DFT results

| crystal | space group | system | method | result | experimental value |
|---|---|---|---|---|---|
| AlPt₂ | I4/mmm | - | r2SCAN meta-GGA | c33 268.4 GPa; c44 66.59 GPa; Poisson's ratio ν_H in the Hill approximation 0.364; aggregate compressional wave velocity V_P 4.398 km s⁻¹; polycrystalline transverse sound velocity 2.034 km s⁻¹; θ_D^el 279.3 K | - |
| BaKSb | P6₃/mmc | - | r2SCAN meta-GGA | c33 44.59 GPa; c44 16.98 GPa; Poisson's ratio ν_H in the Hill approximation 0.262; aggregate compressional wave velocity V_P 3.187 km s⁻¹; polycrystalline transverse sound velocity 1.811 km s⁻¹; θ_D^el 176.6 K | - |
| Sn₂Ca₂AsP | P4mm | - | r2SCAN meta-GGA | c33 104.5 GPa; c44 24.55 GPa; Poisson's ratio ν_H in the Hill approximation 0.250; aggregate compressional wave velocity V_P 4.464 km s⁻¹; polycrystalline transverse sound velocity 2.579 km s⁻¹; θ_D^el 286.1 K | - |
| AgMgAs | P4/nmm | - | DFT (PBEsol) | c33 119.1 GPa; c44 28.75 GPa; highest Gamma-point phonon wavenumber of the calculated cell 244.6 cm^-1; Poisson's ratio ν_H in the Hill approximation 0.340; aggregate compressional wave velocity V_P 4.301 km s⁻¹; polycrystalline transverse sound velocity 2.119 km s⁻¹ | - |
| AgPt₂ | P3̄m1 | - | r2SCAN meta-GGA | c33 284.5 GPa; c44 33.40 GPa; Poisson's ratio ν_H in the Hill approximation 0.369; aggregate compressional wave velocity V_P 4.047 km s⁻¹; polycrystalline transverse sound velocity 1.841 km s⁻¹; θ_D^el 246.5 K | - |
| IrRu₂Zr₃ | P4/mmm | - | DFT (PBEsol) | c33 308.2 GPa; c44 66.15 GPa; highest Gamma-point phonon wavenumber of the calculated cell 233.0 cm^-1; Poisson's ratio ν_H in the Hill approximation 0.348; aggregate compressional wave velocity V_P 5.207 km s⁻¹; polycrystalline transverse sound velocity 2.514 km s⁻¹ | - |
| ordered Ta₀.₅Nb₀.₅B₂ | P6/mmm | 2:2 superlattice | r2SCAN meta-GGA | c33 444.8 GPa; c44 223.3 GPa; Poisson's ratio ν_H in the Hill approximation 0.222; aggregate compressional wave velocity V_P 7.811 km s⁻¹; polycrystalline transverse sound velocity 4.668 km s⁻¹; θ_D^el 734.7 K | - |
| InAu | P6₃/mmc | - | r2SCAN meta-GGA | c33 125.2 GPa; c44 35.15 GPa; Poisson's ratio ν_H in the Hill approximation 0.437 | - |
| NbHfSe₂Te₂ | P3m1 | - | r2SCAN+rVV10 | c33 40.21 GPa; c44 13.84 GPa; Poisson's ratio ν_H in the Hill approximation 0.213 | - |
| YGaGe2 | P4/mmm | - | HSE06 hybrid DFT | c33 106.9 GPa; c44 41.92 GPa; Poisson's ratio ν_H in the Hill approximation 0.300; aggregate compressional wave velocity V_P 4.404 km s⁻¹; polycrystalline transverse sound velocity 2.352 km s⁻¹; θ_D^el 290.1 K | - |
| wurtzite ZnS | P6₃mc | - | HSE06 hybrid DFT | c33 143.1 GPa; c44 29.00 GPa; Poisson's ratio ν_H in the Hill approximation 0.302; aggregate compressional wave velocity V_P 5.448 km s⁻¹; polycrystalline transverse sound velocity 2.901 km s⁻¹; θ_D^el 355.6 K | C33 = 140.8 GPa, C44 = 28.6 GPa, Poisson's ratio = 0.31 (single crystal); ZnS (cubic, F-43m): Debye temperature = 330 K; ZnS (sphalerite, F-43m): longitudinal speed of sound = 5.36 km/s, transverse speed of sound = 2.56 km/s |
| PbSrH₂O₂ClBr | P3m1 | 1:1 superlattice | DFT (PBEsol) | c33 67.09 GPa; c44 10.84 GPa; highest Gamma-point phonon wavenumber of the calculated cell 3618 cm^-1; median optical excitation energy 7.196 eV; Poisson's ratio ν_H in the Hill approximation 0.348; aggregate compressional wave velocity V_P 3.483 km s⁻¹ | - |
| BiIn₂CoLa | P4/mmm | - | HSEsol | c33 127.2 GPa; c44 24.70 GPa; Poisson's ratio ν_H in the Hill approximation 0.329; aggregate compressional wave velocity V_P 3.613 km s⁻¹; polycrystalline transverse sound velocity 1.823 km s⁻¹; θ_D^el 209.2 K | - |
| Ga₃Rh₂Ir | P4/mmm | - | DFT (PBEsol) | c33 292.4 GPa; c44 76.87 GPa; Poisson's ratio ν_H in the Hill approximation 0.360; aggregate compressional wave velocity V_P 5.028 km s⁻¹; polycrystalline transverse sound velocity 2.354 km s⁻¹; θ_D^el 331.0 K | - |
| AlB2-type LuB₂ | - | - | HSE06 hybrid DFT | c33 376.2 GPa; c44 185.6 GPa; Poisson's ratio ν_H in the Hill approximation 0.119; aggregate compressional wave velocity V_P 6.667 km s⁻¹; polycrystalline transverse sound velocity 4.385 km s⁻¹; θ_D^el 638.9 K | - |
| ordered ZnSe₀.₂₅Te₀.₇₅ | R3m | - | DFT (PBEsol) | c33 99.04 GPa; c44 21.74 GPa; highest Gamma-point phonon wavenumber of the calculated cell 219.8 cm^-1; median optical excitation energy 4.444 eV; Poisson's ratio ν_H in the Hill approximation 0.298; aggregate compressional wave velocity V_P 3.905 km s⁻¹ | - |
| Pt₂TaMg | P4/mmm | - | DFT (PBEsol) | c33 247.7 GPa; c44 118.8 GPa; Poisson's ratio ν_H in the Hill approximation 0.273; aggregate compressional wave velocity V_P 4.414 km s⁻¹; polycrystalline transverse sound velocity 2.466 km s⁻¹; θ_D^el 326.6 K | - |
| Pb₂Ca₂AsP | P4mm | - | DFT (PBEsol) | c33 67.12 GPa; c44 17.73 GPa; highest Gamma-point phonon wavenumber of the calculated cell 305.2 cm^-1; Poisson's ratio ν_H in the Hill approximation 0.280; aggregate compressional wave velocity V_P 3.457 km s⁻¹; polycrystalline transverse sound velocity 1.912 km s⁻¹ | - |
| 3R-NbS₂ | R3m | - | rVV10 | c33 52.54 GPa; c44 8.68 GPa; Poisson's ratio ν_H in the Hill approximation 0.292 | - |
| Cd3MgSe2S2 | R3m | 2 + 2 superlattice | DFT (PBEsol) | c33 86.18 GPa; c44 13.85 GPa; highest Gamma-point phonon wavenumber of the calculated cell 356.7 cm^-1; Poisson's ratio ν_H in the Hill approximation 0.367; aggregate compressional wave velocity V_P 4.059 km s⁻¹; polycrystalline transverse sound velocity 1.861 km s⁻¹ | - |
| gamma-AlTi | P4/mmm | - | BLYP | c33 154.8 GPa; c44 92.33 GPa; Poisson's ratio ν_H in the Hill approximation 0.257; aggregate compressional wave velocity V_P 7.004 km s⁻¹; polycrystalline transverse sound velocity 4.003 km s⁻¹; θ_D^el 518.1 K | AlTi (γ, P4/mmm): Poisson's ratio = 0.238 |
| PbSnCa₂AsP | P4mm | 1:1 superlattice | HSE06 hybrid DFT | c33 84.21 GPa; c44 22.31 GPa; Poisson's ratio ν_H in the Hill approximation 0.263; aggregate compressional wave velocity V_P 3.903 km s⁻¹; polycrystalline transverse sound velocity 2.215 km s⁻¹; θ_D^el 243.4 K | - |
| AlB2-type YB2 | P6/mmm | - | HSE06 hybrid DFT | c33 372.8 GPa; c44 173.6 GPa; Poisson's ratio ν_H in the Hill approximation 0.133; aggregate compressional wave velocity V_P 8.792 km s⁻¹; polycrystalline transverse sound velocity 5.719 km s⁻¹; θ_D^el 815.2 K | - |
| SrGeN | P4/nmm | - | r2SCAN meta-GGA | c33 247.6 GPa; c44 11.62 GPa; Poisson's ratio ν_H in the Hill approximation 0.323; aggregate compressional wave velocity V_P 4.546 km s⁻¹; polycrystalline transverse sound velocity 2.325 km s⁻¹; θ_D^el 292.8 K | - |
| ZnCsP | P6₃/mmc | - | r2SCAN meta-GGA | c33 67.42 GPa; c44 16.77 GPa; highest Gamma-point phonon wavenumber of the calculated cell 314.0 cm^-1; Poisson's ratio ν_H in the Hill approximation 0.220; aggregate compressional wave velocity V_P 4.081 km s⁻¹; polycrystalline transverse sound velocity 2.446 km s⁻¹ | - |
| Y2Ir3Ga | R-3m | - | r2SCAN meta-GGA | c33 283.2 GPa; c44 42.84 GPa; Poisson's ratio ν_H in the Hill approximation 0.331; aggregate compressional wave velocity V_P 4.543 km s⁻¹; polycrystalline transverse sound velocity 2.283 km s⁻¹; θ_D^el 291.6 K | - |
| TlHfSc₂ | P4/mmm | - | DFT (PBEsol) | c33 96.98 GPa; c44 74.45 GPa; highest Gamma-point phonon wavenumber of the calculated cell 197.6 cm^-1; Poisson's ratio ν_H in the Hill approximation 0.264; aggregate compressional wave velocity V_P 3.959 km s⁻¹; polycrystalline transverse sound velocity 2.242 km s⁻¹ | - |
| Al₂TiCd | P4/mmm | - | HSE06 hybrid DFT | c33 193.9 GPa; c44 63.67 GPa; highest Gamma-point phonon wavenumber of the calculated cell 306.2 cm^-1; Poisson's ratio ν_H in the Hill approximation 0.228; aggregate compressional wave velocity V_P 6.112 km s⁻¹; polycrystalline transverse sound velocity 3.629 km s⁻¹ | - |
| Pb₂PtYb | P4/mmm | - | rVV10+SOC | c33 71.73 GPa; c44 23.21 GPa; highest Gamma-point phonon wavenumber of the calculated cell 120.0 cm^-1; Poisson's ratio ν_H in the Hill approximation 0.368; aggregate compressional wave velocity V_P 2.580 km s⁻¹; polycrystalline transverse sound velocity 1.179 km s⁻¹ | - |
| ordered Ta₀.₅Nb₀.₅S₂ | R3m | 1:1 superlattice | DFT-LDA | c33 67.78 GPa; c44 21.47 GPa; Poisson's ratio ν_H in the Hill approximation 0.210 | - |
| Ni₂TeS₆ | P3̄1m | - | DFT (PBEsol) | c33 49.42 GPa; c44 25.57 GPa; highest Gamma-point phonon wavenumber of the calculated cell 307.2 cm^-1; Poisson's ratio ν_H in the Hill approximation 0.304; aggregate compressional wave velocity V_P 4.546 km s⁻¹; polycrystalline transverse sound velocity 2.411 km s⁻¹ | - |
| TiZrSi | P4/nmm | 1:1 superlattice | r2SCAN meta-GGA | c33 287.1 GPa; c44 60.78 GPa; Poisson's ratio ν_H in the Hill approximation 0.324 | - |